BaZnF4 in Cmc21 was studied in PBE0, where its lattice parameter along the a axis equals 4.185 Å, its cell length b equals 14.779 Å and its length of lattice vector c equals 5.897 Å. Experimentally, BaZnF4 (Cmc21) has a = 4.191, b = 14.513, c = 5.836 Å (10 K, diffraction, on the paper's own axes).

Within vdW-DF-cx, LaVO4 in P21/c is found to have a lattice parameter along the a axis of 6.684 Å, a cell length b of 7.255 Å, a length of lattice vector c of 8.352 Å and a unit-cell angle β of 125.76 °. When it is measured, b = 7.281, c = 6.722 Å (monoclinic (monazite type), powder, P21/n setting, XRD reference data, on the paper's own axes).

Within r²SCAN+rVV10, Sr-åkermanite (Sr2MgSi2O7) in P-421m is found to have a lattice parameter along the a axis of 7.988 Å and a length of lattice vector c of 5.140 Å. Experimentally, it has a = 8.01, c = 5.164 Å (powder X-ray diffraction).

delafossite CuFeO2 in R-3m was studied in B3LYP, where its lattice parameter along the a axis equals 3.081 Å and its length of lattice vector c equals 17.203 Å. In the lab, it shows a = 3.04, c = 17.12 Å (F5_1 type).

Within BLYP, rhombohedral KAl3(SO4)2(OH)6 in R-3m, #166 is found to have a lattice parameter along the a axis of 7.117 Å and a length of lattice vector c of 18.109 Å. Experiment gives it a = 6.96, c = 17.41 Å (alunite).

trigonal Pd2In3 in P-3m1, #164 was studied in BLYP, where its lattice parameter along the a axis equals 4.750 Å and its length of lattice vector c equals 5.754 Å. In the lab, Pd2In3 (P-3m1) shows a = 4.535, c = 5.512 Å (D5_13).

trigonal Zn3In2S6 in P3m1, #156 was studied in rVV10, where its lattice parameter along the a axis equals 3.920 Å and its length of lattice vector c equals 18.491 Å. Experimentally, it has a = 3.87, c = 18.9 Å (diffraction).

Within optB88-vdW, CaO is found to have a lattice parameter along the a axis of 4.795 Å. Experimentally, it has a = 4.811 Å.

Within BLYP, pyrite-type CoSe2 is found to have a lattice parameter along the a axis of 6.025 Å. Measurements on CoSe2 (Pa-3) find a = 5.86 Å (cP12).

tetragonal ZrAu2 in I4/mmm, #139 was studied in revPBE+D3, where its lattice parameter along the a axis equals 3.524 Å and its length of lattice vector c equals 8.743 Å. Experimentally, it has a = 3.53 Å (MoSi2 type).

Within r²SCAN+D3, zinc-blende CdS is found to have a lattice parameter along the a axis of 5.848 Å. Experimentally, CdS (F-43m) has a = 5.832 Å (X-ray diffraction).

Within revPBE, CsCl-type YRh is found to have a lattice parameter along the a axis of 3.455 Å. In experiments on it, a = 3.409 Å.

Ni2TaAl in Fm-3m was studied in vdW-DF-cx, where its lattice parameter along the a axis equals 5.931 Å. Experimentally, it has a = 5.96 Å.

Within r²SCAN+D4, orthorhombic CsDyCdSe3 in Cmcm, #63 is found to have a lattice parameter along the a axis of 4.250 Å, a cell length b of 15.984 Å and a length of lattice vector c of 11.098 Å. Experiment gives CsDyCdSe3 (Cmcm) a = 4.242, b = 15.827, c = 11.083 Å (153 K, diffraction, on the paper's own axes).

orthorhombic CaZn2 in Imma, #74 was studied in vdW-DF3-opt2, where its lattice parameter along the a axis equals 4.516 Å, its cell length b equals 7.265 Å and its length of lattice vector c equals 7.487 Å. Measurements on it find a = 4.591, b = 7.337, c = 7.667 Å (on the paper's own axes).

monoclinic NbPt3 in P21/m, #11 was studied in revTPSS, where its lattice parameter along the a axis equals 4.872 Å, its cell length b equals 5.540 Å, its length of lattice vector c equals 9.286 Å and its unit-cell angle β equals 100.69 °. As measured, it has b = 5.537 Å (on the paper's own axes).